Calculated properties

[GGA-PBEsol] NpOSe (P4/nmm): maximum local spin moment = 3.183 Bohr magnetons
[r²SCAN] Pt2In (P63/mmc): a-axis length = 4.548 Å, cell parameter along the c axis = 5.664 Å, volumetric mass density = 16.53 g cm⁻³, mean NN distance = 2.694 Å, distance from platinum to the closest atom in its first coordination shell = 2.626 Å, largest Pt–ligand distance in the first coordination shell = 2.983 Å
[rev-vdW-DF2] Ti2Cl3Br3 (Amm2): threshold energy for strong absorption (10 per micrometer) = 0.836 eV, R(589 nm) = 16.38 %, real refractive index (589 nm) = 2.336, extinction coefficient k at 589 nm = 0.214, real refractive index (193 nm) = 1.627, extinction coefficient k at 193 nm = 1.143
[GGA-PBEsol] HfCu2Zn (P4/mmm): density of states within about 0.2 eV of the Fermi energy = 0.650 states/eV per atom, mean carrier speed at the Fermi energy = 5.052 10⁵ m/s, elastic constant C11 = 131.4 GPa, elastic constant C12 = 143.0 GPa, elastic constant C13 = 125.2 GPa, elastic constant C33 = 174.7 GPa
[rev-vdW-DF2] SnAu2H8 (P-1): V/N = 11.4 Å³/atom
[HSE06+D3] alpha-krypton difluoride (I4/mmm), at 1 GPa: ΔV/V_0 = -8.267 %
[HSE] K2SrCdSb2 (P-4m2), on the lattice of Rb2SrCdSb2: calculated minimum vertical band gap = 1.019 eV
[HSE] Ba4SnCl10 (I4/m): V/N = 31.8 Å³/atom
[GGA-PBEsol] BaHfAs2O8 (P-3m1), in the BaHfP2O8 lattice (remark: doubtful: two programs disagree under PBEsol): calculated minimum vertical band gap = 4.317 eV
[r²SCAN] Na5InF8 (C2/m): calculated E_gap = 5.31 eV
[LDA] NaScSe2 (P3m1), in the CuScSe2 lattice (remark: doubtful): electron band mass = 0.97 m_0
[vdW-DF2] SrAgAl3Ga3 (P4mm), under biaxial strain of -1% in the (100) plane (remark: doubtful): density of states within about 0.2 eV of the Fermi energy = 0.249 states/eV per atom
[HSE] NaZnCdInS4 (P1), P1 order with 60% unlike pairs (remark: doubtful: this method may have relaxed the cell to another structure than the given one): E_form = -0.84 eV/atom
[SevenNet-0 (machine-learned potential)] Ti3VO8 (Immm), under biaxial strain of +0.75% in the (100) plane: V/N = 10.7 Å³/atom
[GGA-PBEsol] SnSi5N8 (Pm): V/N = 11.3 Å³/atom
[r2SCAN+rVV10] quaternary Heusler CrFeCoGe (F-43m): density of states within about 0.2 eV of the Fermi energy = 0.504 states/eV per atom, mean carrier speed at the Fermi energy = 1.941 10⁵ m/s, spin polarization P close to the Fermi level = 93.67 %, maximum local spin moment = 2.011 Bohr magnetons
[vdW-DF3-opt2] BaSr4Y4 (I4/mmm): density of states within about 0.2 eV of the Fermi energy = 1.842 states/eV per atom
[r2SCAN+D3(BJ)] C22H24O4 (P-1) (remark: doubtful): hole effective mass (harmonic mean over directions) = 7.303 m_0
[non-SCC DFTB+LJ (tight binding)] C22H14N2 (P21/c), at 1 GPa: calculated E_gap = 2.52 eV
[GGA-PBEsol] Sc4TeSe5 (C2), [100] axis strained uniaxially by +3.6% (remark: doubtful): electron band mass = 1.22 m_0
[LDA] Hf2Sn3Te10 (C2/m): density of states within about 0.4 eV of the Fermi energy = 0.490 states/eV per atom
[rSCAN] V3CuN (Pm-3m): density of states within about 0.2 eV of the Fermi energy = 0.954 states/eV per atom
[GGA-PBEsol] VNi5 (F-43m): V/N = 11.0 Å³/atom
[GGA-PBEsol] CoPt (P4/mmm), in the RuPt lattice: net magnetization = 1.15 μB/atom; vs measured: unstrained CoPt (P4/mmm): net moment 1.2 μB/atom